Computed values

| Formula | Space group | Case | Method | Remark | Result | expt. |
|---|---|---|---|---|---|---|
| AlAg2TeSe4 | P1 | - | r2SCAN+SOC | - | electronic density of states near the Fermi level (within about 0.4 eV) 0.356 states/eV per atom | - |
| SnAlZn2Ba | I4mm | (100) slab, 11.5-Å-thick slab | rMS-RPBEl | doubtful: it includes the strain energy of another functional's geometry | surface energy γ 0.68 J/m² | - |
| In3PAsSb | Pm | - | DFT-PBEsol | - | ΔHf -0.13 eV/atom | - |
| Pd2P | Fm-3m | - | PET-OMat-S (machine-learned potential) | - | bulk modulus 153 GPa | - |
| InAuZrMg | F-43m | - | SOGGA | doubtful: the average over energy may be far from the value at the Fermi level itself, and can even change the other way | electronic density of states near the Fermi level (within about 0.4 eV) 0.662 states/eV per atom | - |
| NbTaSnO6 | Cm | - | DFT-HSE06 | - | minimum nearest-neighbour distance 1.753 Å | - |
| pyrochlore Sn2Lu2O7 | - | La_Lu, substituted fraction x = 1/8 | DFT-r2SCAN | - | lattice parameter a 10.36 Å; ⟨dNN⟩ (dopant site, 8-fold coordination) 2.511 Å; ΔV_atom/V_atom 1.612 % | - |
| wolframite-type MoMgO4 | - | (110) slab, 10.9-Å-thick slab | TASK | - | calculated direct band gap 3.600 eV | bulk MoMgO4 (C2/m): band gap 4.97 eV (single crystal, optical absorption edge) |
| Te | Pm-3m | (111) slab, 9.1-Å-thick slab | WC | doubtful: it includes the strain energy of another functional's geometry | surface energy γ 0.44 J/m² | - |
| RhPt2Cu8 | C2/m | - | DFT-HSE06 | - | calculated E_gap 0.00 eV | - |
| Sn3HfS4Se4 | Cm | - | HSE06+D3 | - | mean atomic volume 25.1 A^3/atom | - |
| Fe5Si3 | P63/mcm | Co substituting for Si, 1 in 12 | DFT-r2SCAN | - | total magnetic moment per cell 42.58 μ_B | - |
| L12 GaFe3 | - | - | DFT-PBEsol | - | mean atomic volume 11.6 A^3/atom | volume 12.45 Å³/atom (diffraction) |
| Y2H2BrI3 | P3m1 | neutral H vacancy (site 1 of 2), 32-atom cell | rev-vdW-DF2 | - | total magnetic moment per cell 1.001 μ_B; maximum local spin moment 0.175 μ_B | - |
| AgCoLa2 | P21/m | (110) slab, 10.3-Å-thick slab | DFT-HSE06 | - | calculated E_gap 0.00 eV | - |
| beta-Al9Mn3Si | - | vanadium dopant on a Mn site, substituted fraction x = 1/6 | MS0 | doubtful: the moment doesn't fit the electron count, so bands are partly filled on this k-mesh | calculated energy gap between occupied and unoccupied states 0.000 eV | - |
| ordered Sn0.5Ge0.5O2 | C2/m | Vac_Ge^{0}, relative to the pure elements, supercell of 36 atoms | DFT-PBEsol | - | E_f 11.33 eV | - |
| Rh4Y2MgP3 | C222 | As_P (8-fold site), substituted fraction x = 1/9 | r2SCAN+SOC | doubtful: it includes the strain energy of another functional's geometry | substitution energy 0.05 eV | - |
| CuTa | P4/nmm | - | DFT-HSE06 | - | electronic density of states near the Fermi level (within about 0.2 eV) 0.609 states/eV per atom; mean Fermi speed 5.597 10⁵ m/s | - |
| Cu2Ni3Co | - | (0001) surface slab, approx. thickness 12 Å, Pd instead of the outermost Ni | DFT-PBEsol | - | electronic density of states near the Fermi level (within about 0.2 eV) 0.969 states/eV per atom; spin polarisation in the vicinity of the Fermi level -63.38 %; maximum local spin moment 1.760 μ_B | - |
| InNbTaC | P-6m2 | - | DFT-r2SCAN | - | ΔHf -0.52 eV/atom | - |
| RuIn3 | - | (100) film, about 7 Å thick | DFT-r2SCAN | - | electronic density of states near the Fermi level (within about 0.2 eV) 0.490 states/eV per atom | - |
| GaZr2Y | Cmcm | (110) slab, 8.3-Å-thick slab | DFT (LDA) | - | electronic density of states near the Fermi level (within about 0.2 eV) 1.190 states/eV per atom | - |
| Ca4O3F2 | C2/m | N_O (6-fold site), substituted fraction x = 1/9 | DFT (LDA) | - | total magnetic moment per cell 1 μ_B; maximum local spin moment 0.808 μ_B | - |
| FeN2 | Pnnm | - | MACE-MPA-0 (machine-learned potential) | doubtful: it relaxed to a cell whose proportions differ from the given one's by over 8% | ΔHf 0.09 eV/atom | - |
| W2NbTiN4 | Pmm2 | Vac_W^{0} (site 2 of 2), calculated in a cell of 32 atoms | r2SCAN+rVV10 | - | electronic density of states near the Fermi level (within about 0.4 eV) 0.237 states/eV per atom | - |
| Al3InN2P2 | P3m1 | Ga_Al (site 2 of 3), substituted fraction x = 1/12 | TM | - | substitution energy 0.98 eV | - |
| CuAgK2Te2 | P-6m2 | Pb_Ag, substituted fraction x = 1/4 | LAK | doubtful: the moment doesn't fit the electron count, so bands are partly filled on this k-mesh | calculated max. energy gap near EF 0.464 eV; calculated energy gap between occupied and unoccupied states 0.000 eV | - |
| PtTe2 | C2/m | Nb_Pt, substituted fraction x = 1/12 | r2SCAN+D3(BJ) | - | substitution energy 0.52 eV | - |
| Ag3Rb2CsAsP | R3m | - | DFT-PBEsol | - | arithmetic mean of the Voigt and Reuss shear moduli 11.40 GPa; VRH-averaged elastic modulus E 29.63 GPa; maximum zone-centre phonon frequency ω_max of the modelled cell 307.1 1/cm; mixing energy relative to CsRb2Ag3As2 and CsRb2Ag3P2 in the R-3m structure 0.815 meV atom⁻¹; polycrystalline Poisson's ratio ν (Hill average) 0.300; longitudinal sound speed in the polycrystalline material 2.755 km s⁻¹ | - |
| Na2SO3 | P-3 | F_O, substituted fraction x = 1/18 | r2SCAN+rVV10 | - | total magnetic moment per cell 1 μ_B; maximum local spin moment 0.197 μ_B | - |
| IrIn2O6 | Pnnm | - | PET-MAD-S 1.6 (machine-learned potential) | - | mean atomic volume 13.1 A^3/atom | - |